MgCu2K2Se4 (C2/m) / r2SCAN / absorption of a small sphere in water (400 to 700 nm) 7.0 μm²/μm³ / absorption of a small sphere in water (700 to 1350 nm) 22 μm²/μm³
AlInPt4Y2 (P-3m1) / r2SCAN / plasma frequency 4.73 eV / rms Fermi velocity 5.82 ×10⁵ m/s / resistivity times mean free path 14.2 ×10⁻¹⁶ Ω m² / lowest plasma frequency 3.97 eV / highest plasma frequency 5.07 eV / resistivity times mean free path along best axis 12.8 ×10⁻¹⁶ Ω m²
Rh2La2Ge (C2/c) / HSE06 / calculated band gap 0.00 eV
RuSrF6 (P-1) / r2SCAN / hole mass (at 18° from b) 27 m_e / hole mass (at 21° from the normal to the ab plane) 41 m_e
bismuth telluroiodide (P3m1) / r2SCAN+rVV10 / gap slope with pressure -68.4 meV/GPa / calculated gap slope with log volume 1.33 eV / calculated least direct gap slope with log volume 2.06 eV / hydrostatic bulk modulus 19.5 GPa; vs experimental value: bulk modulus = 20.5 GPa (third-order Birch-Murnaghan fit)
ScAuOSe (P222_1) / HSE06 / calculated least direct gap 2.21 eV / calculated band gap with spin-orbit coupling 2.12 eV / calculated least direct gap with spin-orbit coupling 2.14 eV
9R-barium manganite / r2SCAN+U / electron mass (in the ab plane) 6.0 m_e / electron mass (along c) 45 m_e
In2MnSe3S (P1) / r2SCAN+rVV10 / nearest neighbours (Mn–S) 2.40 Å / nearest neighbours (In–S) 2.49 Å / nearest neighbours (Mn–Se) 2.54 Å
AgZr6N4 (Cmcm) / r2SCAN / field gradient Vzz (Ag) 7.57 ×10²¹ V/m² / field gradient's asymmetry (Ag) 0.32
Ru2SrGe2B (P4/mmm) / r2SCAN / electrons per atom (filled shells, Ru 4d) 7.4 / band centre from the Fermi level (filled shells, Ru 4d) -3.34 eV / electrons per atom (filled shells, Ge 4s) 1.4 / band centre from the Fermi level (filled shells, Ge 4s) -9.51 eV / electrons per atom (filled shells, Ge 4p) 2.9 / band centre from the Fermi level (filled shells, Ge 4p) -3.70 eV
MnCo2PtN (P4/mmm) / r2SCAN / states at the Fermi level 0.52 per eV per atom
Sc5SbTe4 (Immm) / r2SCAN+rVV10 / elastic constant (C11) 115 GPa / elastic constant (C12) 21.0 GPa / elastic constant (C13) 72.3 GPa / elastic constant (C22) 173 GPa / elastic constant (C23) 20.9 GPa / elastic constant (C33) 114 GPa
GaPt6Nb (P4/mmm) / r2SCAN / volume 15.3 Å³ per atom
VAg5S4F2 (Amm2) / r2SCAN / hole mass (along a) 0.67 m_e / hole mass (along c) 1.1 m_e / hole mass (along b) 1.3 m_e
AuTi10Sb5 (I422) / r2SCAN / permittivity at 633 nm (ε1) -0.54 / permittivity at 633 nm (ε2) 14
Sr6N3ClF2 (P-3m1) / r2SCAN shifted to the HSE06 gap / refractive index at 589 nm (across c) 2.19 / refractive index at 589 nm (along c) 2.20
C16H18BrNO4 (P2_1) / r2SCAN with spin–orbit coupling / valence spin splitting 0.00 meV / conduction spin splitting 0.00 meV
MnFeIr6 (P4/mmm) / r2SCAN / resistivity times mean free path along worst axis 9.13 ×10⁻¹⁶ Ω m² / spin polarisation of current -9 %
Pt3Ni3Co2 (Immm) / r2SCAN / volume 12.6 Å³ per atom
Ba2PmBiO6 (C2/m) / r2SCAN / volume 16.5 Å³ per atom
AlGa2Hf (I-4m2) / r2SCAN (remark: metallic, and in good metals electrons carry most of the heat) / bulk over shear modulus 1.33 / longitudinal sound speed 5.21 km/s / transverse sound speed 3.19 km/s / mean sound speed 3.52 km/s / Debye temperature 409 K / minimum lattice thermal conductivity 0.98 W/(m K)
CoMo4V5 (P4/mmm) / r2SCAN / interband ε2 (3 eV) 25 / interband ε2 (5 eV) 15
PtPdCa2 (P4/mmm) / r2SCAN / calculated band gap 0.00 eV
K2Ag2ThTe4 (C2/m) / r2SCAN+rVV10 / nearest neighbours (Ag–Te) 2.83 Å / nearest neighbours (Th–Te) 3.13 Å / nearest neighbours (K–Te) 3.49 Å